Calculated properties

1T-NbS2 (P-3m1), +1.2% uniaxial strain along [1-100] / r2SCAN+D3(BJ) / cell volume per atom: 19.3 Å³/atom
Fe5CoRh2 (I4/mmm), -2.25% biaxial strain in the (001) plane / DFT (r2SCAN) / cell volume per atom: 12.3 Å³/atom
CsRbCd2SbAs (P1) / PET-OMAD-S (machine-learned potential) / cell volume per atom: 32.0 Å³/atom
triclinic C₂₂H₁₂Te₄ (P1̄) / r2SCAN+D3(BJ) / cell volume per atom: 12.8 Å³/atom
cubic ZrO2 (Fm-3m) / DFT (r2SCAN) / cell volume per atom: 11.0 Å³/atom [measured: volume = 11.34 Å³/atom (diffraction)]
triclinic C₄H₅N₃O₂ (P1), 4 GPa / optPBE-vdW (remark: doubtful: it relaxed to a cell whose proportions differ from the given one's by over 8%) / cell volume per atom: 8.2 Å³/atom [measured: C4H5N3O2 (P1) at ambient pressure: volume = 9.69 Å³/atom (105 K, diffraction)]
rhombohedral graphite (carbon) (R3̄m) / r2SCAN+rVV10 / cell volume per atom: 8.7 Å³/atom [measured: volume = 8.74 Å³/atom (diffraction)]
orthorhombic GaPtV (Cmcm) / MACE-MPA-0 (machine-learned potential) / cell volume per atom: 14.6 Å³/atom
L12 Co₃Al, ferromagnetic alignment / vdW-DF2 / cell volume per atom: 12.1 Å³/atom
cubic Hf₆GeSi (Pm3̄) / DFT (r2SCAN) / cell volume per atom: 19.6 Å³/atom
tetragonal CuLi₂Cl₃ (I4/mmm) / hybrid DFT (HSE06) / cell volume per atom: 16.9 Å³/atom
monoclinic C₁₂H₁₆CdN₂O₈ (C2/m), 3 GPa / rVV10 / cell volume per atom: 8.6 Å³/atom [measured: C12H16CdN2O8 (C2/m) at ambient pressure: volume = 9.86 Å³/atom (293 K, diffraction)]
tetragonal Au₄NbMg₃ (P4/mmm), -1% biaxial strain parallel to (001) / DFT (r2SCAN) / cell volume per atom: 17.3 Å³/atom
tetragonal Zn₂Cd₂MgO₅ (I4̄m2) / SCAN+rVV10 / cell volume per atom: 13.4 Å³/atom
orthorhombic Zn₂Ni₄TiGe (Immm) / DFT-PBEsol / cell volume per atom: 12.0 Å³/atom
Ge4SiC (P3m1) / DFT-PBEsol / cell volume per atom: 18.5 Å³/atom